{"compound": "NaAg3HfS4", "space_group": "P-42m", "method": "hybrid DFT (HSE06)", "volume [Å3/atom]": 26}
{"compound": "TaNbRh6", "space_group": "P4/mmm", "system": "-1.5% biaxial strain in the (001) plane", "method": "DFT (r2SCAN)", "volume [Å3/atom]": 14}
{"compound": "ordered BCl1.5I1.5", "space_group": "P-6, #174", "method": "r2SCAN+D3(BJ)", "volume [Å3/atom]": 35}
{"compound": "A15 V3Sn", "method": "r2SCAN+rVV10", "volume [Å3/atom]": 15, "expt.": "volume = 14.99 Å³/atom (diffraction)"}
{"compound": "SrMg5", "space_group": "P6/mmm, #191", "method": "SevenNet-l3i5 (machine-learned potential)", "volume [Å3/atom]": 28}
{"compound": "RbIBr2", "space_group": "R-3m", "system": "+1.2% uniaxial strain along [0001]", "method": "DFT (PBEsol)", "volume [Å3/atom]": 53}
{"compound": "Hf4VSSe9", "space_group": "P3m1, #156", "method": "rVV10", "volume [Å3/atom]": 24}
{"compound": "Zr2Si3C2Ge3", "space_group": "R3m, #160", "method": "PET-MAD-S 1.6 (machine-learned potential)", "volume [Å3/atom]": 18}
{"compound": "Ni3PO7", "space_group": "R3m", "method": "DFT (r2SCAN)", "remark": "not the ground state; doubtful", "volume [Å3/atom]": 10}
{"compound": "CdHg5SSe5", "space_group": "P3m1, #156", "method": "hybrid DFT (HSE06)", "volume [Å3/atom]": 29}
{"compound": "Ti4CoPd", "space_group": "P4/mmm, #123", "method": "SOGGA", "volume [Å3/atom]": 15}
{"compound": "Cu5Rh7", "space_group": "P3m1, #156", "method": "PET-OMat-S (machine-learned potential)", "volume [Å3/atom]": 13}